DFT results

LDA run on Mg2ZnO3, slab cut parallel to the (001) plane, roughly 9 Å in thickness, corresponding to a {110} face of the cubic parent finished: IP = 4.30 eV
rev-vdW-DF2 run on orthorhombic antimony triselenide, two-dimensional structure, 1L finished: IP = 5.40 eV [observed: Sb2Se3 (orthorhombic, Pbnm setting, Pnma): ionisation energy = 5.13 eV ((100) face, XPS valence band edge and secondary electron cut-off)]
PBEsol run on AlB3N4, two-dimensional structure finished: IP = 5.67 eV
PBE run on boron nitride [P-6m2], two-dimensional structure, 1L finished: IP = 5.75 eV
PBEsol run on RbAuO2 [Cmcm], (100) surface, 7.1 Å film finished: IP = 3.74 eV
PBEsol run on arsenic selenide, V_Se[0] (site 1 of 2) in a sheet, 30 atoms/cell finished: IP = 5.24 eV
r²SCAN run on roquesite (copper indium sulfide), (110) facet, t_film = 3.9 Å finished: IP = 5.57 eV [observed: CuInS2 (I-42d): ionisation energy = 5.05 eV]
RPBE run on In2PSb [P3m1], (11-20) surface, 8.7 Å film finished: IP = 4.72 eV
PBEsol run on zinc germanium nitride [R3m], (11-20) facet, t_film = 6.4 Å finished: IP = 5.68 eV
HSE06@PBE run on Mg2CdZnO4 [P4mm], (110) facet, t_film = 6.6 Å finished: IP = 6.12 eV
LDA run on alpha-germanium monoselenide [Pnma], two-dimensional structure, 3 ML finished: IP = 4.97 eV [observed: GeSe (orthorhombic (GeS-type, Pnma)): ionisation energy = 5.47 eV (photoemission)]
PBE run on SnGeSb2Te5 [Cm], (010) facet, t_film = 6.1 Å finished: IP = 4.27 eV
PBE run on Al4GeO8 [C2/m], (001) facet, t_film = 7.6 Å finished: IP = 6.59 eV
PBE+D3(BJ) run on wurtzite aluminium phosphide [P6_3mc], (10-10) facet, t_film = 13.3 Å finished: IP = 5.54 eV
PBEsol run on cuprite (copper(I) oxide), (111) facet, t_film = 9.8 Å finished: IP = 4.86 eV [observed: ionisation energy = 5.78 eV ((111) face, 90 K, 6 eV laser photoemission)]
PBE+D3 run on In5GaS6, two-dimensional structure (remark: doubtful) finished: IP = 6.48 eV